Simulation summary

In2BiAs [P-4m2, No. 115] / SevenNet-0+D3(BJ) (machine-learned potential) / shear modulus (Hill average) 8.99 GPa / Young's modulus (Hill average) 25.17 GPa / elastic constant C11 53.64 GPa / elastic constant C12 32.38 GPa / elastic constant C13 37.15 GPa / elastic constant C33 55.84 GPa
MgPb3S4 [R-3m, No. 166] / PET-OMAD-S (machine-learned potential) / shear modulus (Hill average) 26.25 GPa / Young's modulus (Hill average) 68.46 GPa / elastic constant C11 84.48 GPa / elastic constant C12 36.00 GPa / elastic constant C13 48.72 GPa / elastic constant C33 91.05 GPa
AlSb [Pa-3] / WC / shear modulus (Hill average) 30.86 GPa / Young's modulus (Hill average) 77.89 GPa / elastic constant C11 92.91 GPa / elastic constant C12 35.36 GPa / elastic constant C44 32.33 GPa / Poisson's ratio (Hill average) 0.262; vs measured: AlSb (F-43m): shear modulus 31.9 GPa, Young's modulus 83 GPa (polycrystal, 298 K), Poisson's ratio 0.268 (isotropic average of measured elastic constants)
Cs2CuAuI6 [I4/mmm] / PET-OMAD-S (machine-learned potential) / shear modulus (Hill average) 6.39 GPa / Young's modulus (Hill average) 16.37 GPa / elastic constant C11 24.33 GPa / elastic constant C12 12.05 GPa / elastic constant C13 3.21 GPa / elastic constant C33 26.79 GPa
SnCdS2 [P-3m1, No. 164] / PET-OMat-S (machine-learned potential) / shear modulus (Hill average) 20.90 GPa / Young's modulus (Hill average) 56.29 GPa / elastic constant C11 88.58 GPa / elastic constant C12 42.31 GPa / elastic constant C13 42.81 GPa / elastic constant C33 124.5 GPa
SrTlO6I [P312] / r2SCAN / shear modulus (Hill average) 35.54 GPa / Young's modulus (Hill average) 93.58 GPa / elastic constant C11 178.3 GPa / elastic constant C12 105.5 GPa / elastic constant C13 48.60 GPa
HfAl4C5 [R-3m, No. 166] / SevenNet-l3i5 (machine-learned potential) / shear modulus (Hill average) 77.67 GPa / Young's modulus (Hill average) 204.1 GPa / elastic constant C11 279.5 GPa / elastic constant C12 90.01 GPa / elastic constant C13 157.1 GPa / elastic constant C33 293.9 GPa
Al5P2As2Sb [C2, No. 5] / GFN1-xTB (tight binding) / shear modulus (Hill average) 30.86 GPa / Young's modulus (Hill average) 80.75 GPa / Poisson's ratio (Hill average) 0.308 / Vickers hardness (empirical estimate) 4.660 GPa / longitudinal speed of sound in a polycrystal 5.614 km/s / transverse speed of sound in a polycrystal 2.955 km/s